Simulation summary

SnGe2SiO8 in Pmmm (under biaxial strain of +0.75% in the (001) plane) was studied in PBE (remark: without LO-TO splitting), where its top zone-centre optical mode equals 827 cm-1. Within PET-OMAD-S (machine-learned potential), Sn2ZnSeTe2 in P-3m1 (remark: without LO-TO splitting) is found to have a top zone-centre optical mode of 143 cm-1. Within LDA, zirconium diselenide (ZrSe2) in P4_2/nmc is found to have a computed energy gap of 0.35 eV. When ZrSe2 (1T, P-3m1) is measured, the band gap is 1.1 eV. Within r2SCAN, Mn3Zn5O8 in Cm is found to have a total magnetic moment per atom of 0.31 μB/atom. Within PET-OMat-S (machine-learned potential), Mg2Pb3Se5 in I4/mmm (uniaxial strain ∥ [100]: -0.8%) is found to have a strain energy Es of 0.284 meV/atom and a stress along the uniaxial loading direction (positive for tension) of -0.428 GPa. Within rev-vdW-DF2, cubic perovskite strontium stannate is found to have a VRH Poisson's ratio of 0.225, a longitudinal sound velocity vl (polycrystalline) of 6.488 km/s, a vt (polycrystal) of 3.864 km/s and a Debye temperature from elastic wave velocities of 528.4 K. InGaAl2N4 in Pmm2 was studied in HSE06@PBE, where its computed lowest direct bandgap equals 2.973 eV. Within PBEsol, Bi4Se3Te3 in Pm is found to have an average volume per atom of 30.7 Å³ per atom. Zn2SeTe in P-4m2 was studied in PET-OMat-S+D3(BJ) (machine-learned potential), where its E_form equals -0.50 eV per atom. lanthanum tristannide (LaSn3) in Pm-3m (in the LaPb3 lattice) was studied in LDA, where its density of electronic states g(E) within roughly 0.2 eV on either side of the Fermi level equals 0.706 states/eV per atom. Within PBEsol, Pb2TiSnO6 in Amm2 is found to have an E_form of -1.91 eV per atom. Within PBEsol, C in Fd-3m (+0.5% biaxial strain in the (111) plane) is found to have a lowest zone-centre optic mode frequency (negative when imaginary) of 1289 cm-1, an average high-frequency dielectric constant of 5.889, a mean long-wavelength refractive index of 2.427 and a signed birefringence (nε − nω) of -0.012. As measured, unstrained C (diamond, Fd-3m) has an electronic permittivity of 5.67 (square of refractive index, labelled sodium D line) and a refractive index of 2.42 (at 514.5 nm). As measured, unstrained C (graphite, P63/mmc) has a size of the birefringence of 0.5 (single crystal). Within r2SCAN, Cu2GaAl3 in Pmmm is found to have a computed energy gap of 0.00 eV. Within PBE, K2Pb2CS in P3m1 is found to have an E_form of 0.23 eV per atom. Mn4Ag3O8 in Pmmn was studied in r2SCAN, where its largest single-site spin moment (m_max) equals 3.750 μ_B. Cd2Zn3SeTe4 in R3m (uniaxial strain ∥ [1-100]: -2.4%) was studied in Stillinger-Weber (force field), where its average volume per atom equals 29.0 Å³ per atom. Within SevenNet-l3i5 (machine-learned potential), HfZrGe2O8 in I-4m2 (under biaxial strain of -4.5% in the (001) plane) is found to have a strain energy Es of 57.31 meV/atom and a ⟨σ∥⟩ (tension positive) of -18.27 GPa. 2H-silicon carbide in P6_3mc was studied in r2SCAN, where its average volume per atom equals 10.3 Å³ per atom. In the lab, SiC (P63mc) shows a volume of 10.34 Å³/atom (diffraction). Fe2Ni2O in Cmmm was studied in PBE, where its density of electronic states g(E) within roughly 0.2 eV on either side of the Fermi level equals 0.677 states/eV per atom, its near-EF spin polarization equals -55.91 % and its largest single-site spin moment (m_max) equals 2.934 μ_B. Within PBE+U, LiBaNiF6 in P-31c is found to have an E_form of -3.01 eV per atom. Within PBE+U, NaZnVF6 in P4_2nm is found to have an average volume per atom of 12.9 Å³ per atom. Mg4Ga2O7 in P6_3/mmc was studied in PBE+D4+U, where its computed energy gap equals 2.67 eV. Within HSE03, wurtzite indium phosphide is found to have a computed energy gap of 1.09 eV. When InP (P63mc) is measured, the band gap is 1.42 eV (nanostructure, 300 K, photoluminescence). TiNb2CN2 in P3m1 (uniaxial strain ∥ [11-20]: +1.2%) was studied in r2SCAN, where its average volume per atom equals 10.6 Å³ per atom. Li5AgO2S in P4/mmm (uniaxial strain ∥ [100]: +1.5%) was studied in optB88-vdW, where its average volume per atom equals 13.7 Å³ per atom. Within PBEsol, Ti2CuNiAl8 in P4/mmm is found to have a computed energy gap of 0.00 eV. Within PBE, In5AlN6 in P3m1 (+1.5% biaxial strain in the (0001) plane) is found to have an average volume per atom of 15.4 Å³ per atom. Bi2Se in P-3m1 (under biaxial strain of +0.5% in the (0001) plane) was studied in r2SCAN+D3(BJ), where its a-axis lattice constant equals 4.221 angstrom, its c-axis length equals 24.13 angstrom, its mass density equals 8.866 g/cm3, its average nearest-neighbor distance equals 3.004 angstrom, its smallest first-neighbour distance of bismuth equals 2.939 angstrom and its maximum first-shell bond length around bismuth equals 3.426 angstrom. Li2ZrMoO6 in R3 was studied in PBE, where its computed energy gap equals 2.63 eV. LaPb2TaO6 in C2/m (under biaxial strain of -1.2% in the (001) plane) was studied in PBE, where its computed energy gap equals 1.90 eV. Within LDA, cadmium sulphide (CdS) in P6_3mc (in the CdSe lattice) is found to have an average nearest-neighbor distance of 2.606 angstrom and an average nearest-neighbor distance at the 4-coordinate S site of 2.609 angstrom. AgCu2Sn in Pm (uniaxial strain ∥ [010]: +1.6%) was studied in LDA, where its density of electronic states g(E) within roughly 0.2 eV on either side of the Fermi level equals 0.239 states/eV per atom, its strain energy Es equals 0.842 meV/atom and its stress along the uniaxial loading direction (positive for tension) equals 1.173 GPa.